Calculated properties

r2SCAN+D3(BJ)-ATM run on intermetallic Ag₃Pt₄Zn [I4/mmm, tetragonal] finished: formation energy from the elements = -0.13 eV/atom
SCAN run on Li₄Mg₂ZnCdAs₄ [I4̄2m, tetragonal] finished: orientationally averaged effective hole mass (harmonic average) = 0.231 m0, mixing energy relative to Li₂MgZnAs₂ and Li₂MgCdAs₂ in the P4̄m2 structure = -0.592 meV per atom
GGA-PBEsol run on intermetallic HfIr₂Zn [Fm3̄m, cubic] finished: mean density of states in a window of roughly ±0.2 eV centred on E_F = 0.110 states/eV per atom, orientationally averaged unscreened plasma frequency = 2.493 eV, ρ_0λ averaged over transport directions = 56.58 10⁻¹⁶ Ω m²
HSE run on scheelite-type YVO4 [I41/a] finished: unit-cell parameter a = 5.015 Å, unit cell dimension c = 11.21 Å, ρ_calc = 4.803 g/cm3, average nearest-neighbor distance = 1.816 Å, average nearest-neighbor distance around Y (CN = 8) = 2.370 Å; vs experiment: a = 5.04, c = 11.24 Å (powder, X-ray diffraction); YVO4 (zircon type, I41/amd): density 4.25 g/cm³ (synthetic)
PBEsol+U run on NaCuF2 [R-3m] finished: calculated bandgap = 2.19 eV
GGA-PBEsol run on K₂FeGeTe₄ [I4̄2m, tetragonal] finished: lowest zone-center optical phonon frequency (negative if imaginary) = 42.95 cm-1
GGA-PBEsol run on magnesium cadmium zinc telluride (MgCdZn₃Te₅) [R3m, rhombohedral] (remark: without LO-TO splitting) finished: top zone-centre optical mode = 280 cm-1
r²SCAN run on molybdenum carbide (Mo₂C) [P3̄m1, trigonal] finished: atomic volume = 12.5 Å3/atom